{"formula": "MgIn2Te3", "sg": "P3m1, No. 156", "xc": "r²SCAN+rVV10", "volume [Å³/atom]": 35.4}
{"formula": "full-Heusler Fe2TiSn", "observed": "volume = 13.96 Å³/atom (diffraction)", "xc": "r2SCAN meta-GGA", "volume [Å³/atom]": 14.4}
{"formula": "TlGeI2Cl", "sg": "Cc", "xc": "r²SCAN+rVV10", "volume [Å³/atom]": 35.6}
{"formula": "B1 scandium monosulfide", "observed": "volume = 17.23 Å³/atom (diffraction)", "xc": "r²SCAN+rVV10", "volume [Å³/atom]": 17.5}
{"formula": "CaNiZnSi", "sg": "Cmcm, No. 63", "xc": "DFT (PBEsol)", "volume [Å³/atom]": 17.2}
{"formula": "PbGeTeO6", "sg": "P312, No. 149", "xc": "r²SCAN+rVV10", "volume [Å³/atom]": 13.6}
{"formula": "LiCoTi2O6", "sg": "R3, No. 146", "xc": "r²SCAN+rVV10", "volume [Å³/atom]": 9.4}
{"formula": "RbAlSiTe4", "sg": "P4/nbm, No. 125", "xc": "r²SCAN+rVV10", "volume [Å³/atom]": 36.8}
{"formula": "KInBr2", "sg": "R-3m, No. 166", "xc": "r²SCAN+rVV10", "volume [Å³/atom]": 35.4}
{"formula": "rubidium molybdenyl iodate", "sg": "Pna21, No. 33", "xc": "r2SCAN meta-GGA", "volume [Å³/atom]": 16.4}
{"formula": "K2NaZn3P3", "sg": "P-62m, No. 189", "xc": "rev-vdW-DF2", "volume [Å³/atom]": 23.2}
{"formula": "NaBeH3", "sg": "Immm", "xc": "HSE06 hybrid DFT", "volume [Å³/atom]": 10.9}
{"formula": "Th2InH4", "sg": "I4/mcm", "xc": "r2SCAN meta-GGA", "volume [Å³/atom]": 14.2}
{"formula": "rhodium trifluoride", "sg": "R-3c, No. 167", "observed": "volume = 11.64 Å³/atom (diffraction)", "xc": "r2SCAN meta-GGA", "volume [Å³/atom]": 11.7}
{"formula": "CaB8O6", "sg": "P-3, No. 147", "xc": "r2SCAN meta-GGA", "volume [Å³/atom]": 11.2}
{"formula": "Li2Mg2In", "sg": "R-3m", "xc": "r2SCAN meta-GGA", "volume [Å³/atom]": 20.3}